* CsMgAlF6 [Imma], temperature: 300: PET-MAD, anharmonic (SCPH), static frequency at 300 K, on a structure that the potential relaxed and DFT didn't static frequency of the lowest Γ-point optical phonon at 300 K from SCPH with a machine-learned potential 61 1/cm
* PbBrCl [Pnma]: the Bethe-Salpeter equation (on r²SCAN's bands) total oscillator strength f_tot of the first bright exciton 9.77 per nm³, singlet–triplet exchange splitting of the lowest exciton 199.8 meV, S1 exciton binding energy (BSE) 0.317 eV, splitting between the lowest singlet and the lowest bright exciton 0.000 meV
* KCu2F5 [No. 65]: r2SCAN crystal density 4.25 g/cm3, energy above the lowest-energy combination of other phases 28 meV atom⁻¹, E_coh 3.78 eV atom⁻¹
* SrMgSn2O6 [R3]: HSE06 computed Eg (direct) 4.41 eV, crystal density 5.83 g/cm3, energy above the lowest-energy combination of other phases 61 meV atom⁻¹
* LiPdSn [Cmcm]: a learned potential, at 300 K with vibrations, on a structure that the potential relaxed and DFT didn't vibrationally corrected equilibrium volume at 300 K (machine learning interatomic potential) 16.85 Å3/atom
* WOTeCl6 [No. 5]: r²SCAN+rVV10 average volume per atom 25.9 Å3/atom
* WO3 [No. 129]: r²SCAN+rVV10 crystal density 6.96 g/cm3, energy above the lowest-energy combination of other phases 18 meV atom⁻¹, E_coh 6.55 eV atom⁻¹; vs observed: WO3 (P21/c): cohesive energy = 2439.8 kJ/mol (atomisation enthalpy at 298 K); WO3 (monoclinic, P21/c): density = 7.2 g/cm³
* Na2S2O6 [No. 150]: r2SCAN average volume per atom 13.9 Å3/atom
* YRuGa3 [No. 221]: r2SCAN average volume per atom 17.4 Å3/atom
* TlFeS2 [C2/m]: r2SCAN crystal density 5.49 g/cm3, energy above the lowest-energy combination of other phases -47 meV atom⁻¹, E_coh 3.74 eV atom⁻¹; vs observed: TlFeS2 (raguinite): density = 6.4 g/cm³
* Yb3Ag11 [No. 38]: r2SCAN bulk elastic modulus 68 GPa
* SbF3 [No. 40]: r²SCAN+D3 average volume per atom 15.9 Å3/atom; vs observed: volume = 16.76 Å³/atom (diffraction)